Calculated properties

PBEsol predicts that Zr3Mo2CrN6 (P3m1) (remark: not the ground state) has a formation energy per atom of -0.98 eV/atom.

r²SCAN predicts that WS<sub>3</sub> (tungsten trisulfide) (P4/ncc) has a volume per atom of 25.2 Å3/atom.

PBE0 predicts that WZ aluminum arsenide (ε<sub>biax</sub> = -3% in the (10-10) plane) has a calculated E<sub>g</sub> of 2.65 eV. In experiments on unstrained AlAs (zincblende, F-43m), the band gap is 2.15 eV (300 K, indirect, excitonic gap, photoluminescence).

LDA (VWN) gives Co<sub>5</sub>Ir (C2/m) (uniaxial [100] strain of +0.5%) a total magnetic moment per atom of 1.22 μB per atom.

PBE predicts that Pb<sub>2</sub>ZrTiO<sub>6</sub> (PZT 50/50) (Pmm2) (remark: doubtful: it includes the strain energy of another functional's geometry) has a formation energy per atom of -2.38 eV/atom.

PBEsol predicts that CrVCN (P4/mmm) (on the lattice of CrTiCN) has a near-Fermi-level density of states (DOS, window half-width ≈ 0.2 eV) of 0.887 states/eV per atom, an average Fermi velocity of 2.830 10⁵ m/s, a spin polarisation of the electronic states near the Fermi level of 24.21 % and a maximum spin magnetic moment on a single atom of 1.298 μ_B.

PBEsol gives GaIn<sub>2</sub>P<sub>3</sub> (Imm2) a volume per atom of 23.5 Å3/atom.

LDA gives Cl<sub>2</sub>Cu<sub>2</sub>P<sub>2</sub>Si (Fmm2) (remark: doubtful: it includes the strain energy of another functional's geometry) a formation energy per atom of -0.26 eV/atom.

PBE gives YAlO<sub>3</sub> (yttrium orthoaluminate) (Imma) (ε<sub>biax</sub> = +2% in the (001) plane) an effective mass of electrons of 0.81 m0.

HSE06@PBE predicts that BN (boron nitride) (P-6m2) has a calculated E<sub>g</sub> of 5.65 eV. When it is measured, the optical gap is 6.04 eV (deep-UV cryogenic micro-photoluminescence of the exciton).

PBE predicts that GaMg<sub>3</sub>O<sub>6</sub>Sc (R3m) ([1-100]–[0001] shear strain: +2.25%) has a hole eff. mass (directional harmonic avg.) of 1.247 m0.

Stillinger-Weber (force field) gives Cd<sub>3</sub>Hg<sub>3</sub>SSe<sub>5</sub> (P3m1) a single-crystal elastic constant C44 of 23.00 GPa, a Poisson's ratio (Hill) of 0.295, a longitudinal sound velocity v<sub>l</sub> (polycrystalline) of 3.579 km/s, a shear sound speed (polycrystalline) of 1.928 km/s and a Debye temperature from elastic constants of 212.5 K.

PBEsol predicts that AlMn<sub>2</sub>Sb (P2<sub>1</sub>) has a near-Fermi-level density of states (DOS, window half-width ≈ 0.2 eV) of 0.518 states/eV per atom, a spin polarisation of the electronic states near the Fermi level of -44.68 % and a maximum spin magnetic moment on a single atom of 2.338 μ_B.

PET-OMat-S+D3(BJ) (machine-learned potential) predicts that Cu<sub>2</sub>HgSiTe<sub>4</sub> (C2) has a volume per atom of 27.5 Å3/atom.

PET-OMAD-S+D3(BJ) (machine-learned potential) predicts that Al<sub>2</sub>As<sub>5</sub>B<sub>2</sub>In<sub>4</sub>Sb<sub>3</sub> (Pm) has a volume per atom of 24.0 Å3/atom.

PBE predicts that CoPtRuSi<sub>6</sub> (Cmmm) has a ρ<sub>calc</sub> of 6.560 g/cc, an average nearest-neighbor distance of 2.392 Å, a length of lattice vector a of 5.466 Å, a b of 17.66 Å and a c-axis lattice parameter of 5.492 Å.

PBE+D3(BJ) predicts that trigonal Te (P3221) (+1.6% uniaxial strain along [11-20], other dimensions held) has an E(ε) − E(0) of 1.270 meV atom⁻¹ and a longitudinal stress in uniaxial tension (+) or compression (−) of 0.801 GPa.

LDA predicts that Li<sub>2</sub>ScTa (Pmm2) has an average Fermi velocity of 3.335 10⁵ m/s.

PBEsol gives Hf2TiC2O (I4/mmm) a ρ<sub>calc</sub> of 10.74 g/cc, an average nearest-neighbor distance of 2.175 Å, a length of lattice vector a of 3.210 Å, a c-axis lattice parameter of 13.35 Å and an average distance from the C site to its 6 nearest neighbors of 2.257 Å.

MACE-MPA-0 (machine-learned potential) predicts that AsBrCu<sub>2</sub> (R3m) (remark: doubtful: it relaxed to a cell whose proportions differ from the given one's by over 8%) has a volume per atom of 22.0 Å3/atom.

PBE gives CdS<sub>8</sub>Zn<sub>7</sub> (P3m1) ([0001]–[1-100] shear strain: +1.8%) an E(ε) − E(0) of 0.543 meV atom⁻¹ and a shear stress σ<sub>s</sub> of 0.461 GPa.

WC predicts that C<sub>2</sub>VZr (R-3m) (in the unit cell of TiVC<sub>2</sub>) has a near-Fermi-level density of states (DOS, window half-width ≈ 0.2 eV) of 0.356 states/eV per atom and an average Fermi velocity of 4.692 10⁵ m/s.

PBEsol predicts that Ni<sub>3</sub>Sc (Pm-3m) (in the unit cell of ScPt<sub>3</sub>) has a bulk modulus B of 46 GPa.

PBEsol gives SbNbO4 (P-4m2) a volume per atom of 11.4 Å3/atom. In the lab, SbNbO4 (Pna21) shows a volume of 13.47 Å³/atom (diffraction).